First-principles data

At the hybrid DFT (HSE06) level, CsTl2F3 [P31] shows a computed VBM–CBM gap of 4.59 eV.
According to DFT-PBE, Li5TmMg2Ir2 [R-3m] (remark: 4f levels left out) has a computed VBM–CBM gap of 0.00 eV.
According to DFT (r2SCAN), cubic LuH$_{2}$ has a computed VBM–CBM gap of 0.00 eV. In experiments on it, the band gap is 0 eV (cubic fluorite, metallic, no gap).
According to DFT (r2SCAN), V2Os3Si [I4/mmm] has a computed VBM–CBM gap of 0.00 eV.
According to DFT (r2SCAN), Cs2Ca2TeO6 [C2/m] has a computed VBM–CBM gap of 3.35 eV.
At the DFT (r2SCAN) level, Na2CrMn3P3 [C2/c] shows a computed VBM–CBM gap of 0.29 eV.
According to hybrid DFT (HSE06), UO$_{3}$ [#63] has a computed VBM–CBM gap of 3.89 eV. In experiments on UO3 (phase not stated), the band gap is 2.3 eV.
According to r²SCAN+U, Cr$_{2}$FeO$_{7}$ [#5] has a computed VBM–CBM gap of 0.71 eV.
At the hybrid DFT (HSE06) level, TaTi$_{2}$O$_{6}$Br [#63] shows a computed VBM–CBM gap of 2.05 eV.
According to hybrid DFT (HSE06), MnS [P63/mmc] has a computed VBM–CBM gap of 2.21 eV.
According to HSE06 with spin-orbit coupling, rocksalt AgF [#225] has a computed VBM–CBM gap of 1.31 eV. As measured, it has a band gap of 2.8 eV (4.8 K).
At the DFT (r2SCAN) level, ZnGd$_{2}$Sb$_{4}$ [#115] shows a computed VBM–CBM gap of 0.00 eV.
According to hybrid DFT (HSE06), CaLiC$_{2}$N [#8] has a computed VBM–CBM gap of 3.22 eV.
According to hybrid DFT (HSE06), BaCaP2Se6 [P21] has a computed VBM–CBM gap of 3.15 eV.
At the an optimally tuned hybrid level, K2SO3 [P-3m1] shows a computed VBM–CBM gap of 8.56 eV.
At the DD-r²SCANH level, CaKCl$_{3}$ [#63] shows a computed VBM–CBM gap of 8.94 eV.
According to DFT (r2SCAN), Sn$_{2}$LiP$_{2}$ [#164] has a computed VBM–CBM gap of 0.00 eV.
According to r²SCAN+rVV10, Rh$_{3}$Na$_{2}$As [#166] has a computed VBM–CBM gap of 0.00 eV.
According to DFT (r2SCAN), KAt [Pm-3m] has a computed VBM–CBM gap of 2.91 eV.
At the hybrid DFT (HSE06) level, AgRbSiP$_{2}$ [#66] shows a computed VBM–CBM gap of 1.23 eV.
At the r²SCAN+rVV10 level, TlBr [#137] shows a computed VBM–CBM gap of 2.43 eV. In the lab, TlBr (CsCl type, Pm-3m) shows a band gap of 2.68 eV (indirect).
At the r²SCAN+U level, Cr$_{5}$Ba$_{6}$SiO$_{16}$ [#155] shows a computed VBM–CBM gap of 1.48 eV.
At the DFT-PBE level, SnLi$_{8}$As [#164] shows a computed VBM–CBM gap of 0.00 eV.
According to hybrid DFT (HSE06), Al$_{2}$Ba$_{3}$P$_{4}$ [#15] has a computed VBM–CBM gap of 1.79 eV.